Calculated properties

| formula | symmetry | case | functional | result | measured |
|---|---|---|---|---|---|
| epsilon-FeSi-type nickel monosilicide | - | uniaxial strain ∥ [001]: +2% | DFT-PBE | density 6.228 g/cm³; mean distance to the nearest neighbour 2.368 Å; shortest distance from Si to its first shell of neighbours 2.368 Å; longest distance from Si to its first shell of neighbours 2.475 Å; mean transverse strain -0.810 % | unstrained NiSi (B31 (MnP type), Pnma): density 5.86 g/cm³ |
| PbCaCd2O4 | P4/mmm | - | DFT-PBEsol | density 7.381 g/cm³; mean distance to the nearest neighbour 2.289 Å; lattice constant a 4.304 Å; lattice constant c 6.512 Å; mean distance from the Pb site to its 8 nearest neighbours 2.760 Å | - |
| Mg2ZnCl6 | C2/m | - | PBE+D3(BJ) | density 2.768 g/cm³; mean distance to the nearest neighbour 2.484 Å; lattice constant a 18.63 Å; lattice constant b 3.595 Å; lattice constant c 6.201 Å; β of the conventional cell 109.3 ° | - |
| ordered Na0.5Li0.5Si | #15 | - | DFT-PBE | density 1.375 g/cm³; mean distance to the nearest neighbour 2.509 Å; lattice constant a 7.830 Å; lattice constant b 6.678 Å; lattice constant c 8.477 Å; β of the conventional cell 110.2 ° | - |
| Ba3Ga3Si2VO14 | P321 | - | DFT-PBEsol | density 5.030 g/cm³; mean distance to the nearest neighbour 1.847 Å; lattice constant a 8.442 Å; lattice constant c 5.093 Å; mean distance from the V site to its 6 nearest neighbours 1.879 Å | - |
| Mn3NiN | Pm-3m | -1.5% uniaxial strain along [001] | DFT-PBEsol | density 7.658 g/cm³; mean distance to the nearest neighbour 2.008 Å; shortest distance from Mn to its first shell of neighbours 1.837 Å; longest distance from Mn to its first shell of neighbours 1.872 Å | - |
| cubic Rb2KCrF6 | - | - | DFT-PBEsol | density 3.679 g/cm³; mean distance to the nearest neighbour 2.209 Å; lattice constant a 8.789 Å; mean distance from the Cr site to its 6 nearest neighbours 1.909 Å | a = 8.817 Å (diffraction) |
| TiCrN | #156 | - | DFT-PBEsol | density 5.949 g/cm³; mean distance to the nearest neighbour 1.975 Å; lattice constant a 2.887 Å; lattice constant c 4.403 Å; mean distance from the Cr site to its 3 nearest neighbours 1.943 Å | - |
| BSb (boron antimonide) | #194 | - | rev-vdW-DF2 | density 4.733 g/cm³; mean distance to the nearest neighbour 2.157 Å; lattice constant a 3.737 Å; mean distance from the Sb site to its 3 nearest neighbours 2.157 Å | - |
| rock-salt zirconium carbide | - | - | DFT-PBEsol | density 6.726 g/cm³; lattice constant a 4.672 Å; mean distance from the Zr site to its 6 nearest neighbours 2.336 Å | density 6.7 g/cm³ (theoretical density), a = 4.698 Å (face-centred cubic) |
| Ge2Ga2S5 | P-3m1 | - | rev-vdW-DF2 | density 4.253 g/cm³; mean distance to the nearest neighbour 2.524 Å; lattice constant a 3.657 Å; lattice constant c 15.00 Å; mean distance from the S site to its first shell of neighbours 2.598 Å | - |
| Mo3TiS8 | #187 | - | r²SCAN+D3(BJ) | density 4.522 g/cm³; mean distance to the nearest neighbour 2.405 Å; lattice constant a 3.205 Å; lattice constant c 24.45 Å; mean distance from the Ti site to its 6 nearest neighbours 2.398 Å | - |